| compound | space group | system | experiment | theory | result |
|---|---|---|---|---|---|
| HfAu2 | No. 139 | at 2 GPa | - | DFT-PBEsol | calculated band-gap energy 0.00 eV |
| NbSiC2 | No. 115 | - | - | PET-OMat-S (machine-learned potential) | B0 184 GPa |
| Li6In5Ga | No. 156 | - | - | SevenNet-0 (machine-learned potential) | volume 19.8 Å^3/atom |
| ScTaCl8 | No. 3 | -1% biaxial strain in the (001) plane | - | PET-OMat-S+D3(BJ) (machine-learned potential) | E_strain 0.619 meV atom⁻¹; mean in-plane stress σ∥ (positive = tensile) -0.386 GPa |
| Eu2Cd2As3 | No. 12 | - | - | PBE+U | formation energy -0.76 eV per atom |
| Ga4Al2P3Sb3 | No. 115 | +1.2% uniaxial strain along [110] | - | GLLB-SC | electron effective mass m* 0.09 m_e |
| Fe3CoPt3Ni5 | Pmmm | - | - | DFT-r2SCAN | total magnetic moment per atom 1.37 μ_B/atom |
| SnSi4Ge5 | Imm2 | - | - | DFT-PBE | formation energy 0.05 eV per atom |
| AuO2F6 | No. 2 | at 4.5 GPa | AuO2F6 (P-1) at ambient pressure: volume 13.06 Å³/atom (diffraction) | rev-vdW-DF2 | volume 11.4 Å^3/atom |
| LaBiAl2O6 | No. 121 | +0.75% biaxial strain in the (001) plane | - | optB88-vdW | calculated Eg (direct) 2.496 eV |
| FeZn13 | C2/m | +4.5% shear strain between [100] and [010] | - | DFT-PBEsol | average nearest-neighbor distance 2.525 angstrom; minimum first-shell coordination distance d_min of Fe 2.502 angstrom; distance from iron to the furthest atom in its first coordination sphere 2.590 angstrom |
| SnPt2Se6 | - | nanosheet, +0.5% biaxial strain in its plane | - | PET-MAD-S 1.6 (machine-learned potential) | E_strain 0.559 meV atom⁻¹; average in-plane stress (tensile positive) 0.434 N/m |
| delta′-dititanium nitride | No. 141 | -0.5% biaxial strain in the (100) plane | unstrained Ti2N (I41/amd): volume 12.58 Å³/atom (diffraction) | DFT-PBE | volume 12.7 Å^3/atom |
| Pt3Pb2TeS | No. 160 | -1.5% biaxial strain in the (0001) plane | - | PET-MAD-S 1.6 (machine-learned potential) | volume 23.4 Å^3/atom |
| Co2PtPd | P4mm | -1.2% biaxial strain in the (110) plane | - | EAM (force field) | volume 12.9 Å^3/atom |
| Ga2PAs | Cmm2 | -3% uniaxial strain along [100] | unstrained Ga2PAs (alloy, F-43m): band gap 2.0 eV (300 K) | DFT-PBE | calculated band-gap energy 1.03 eV |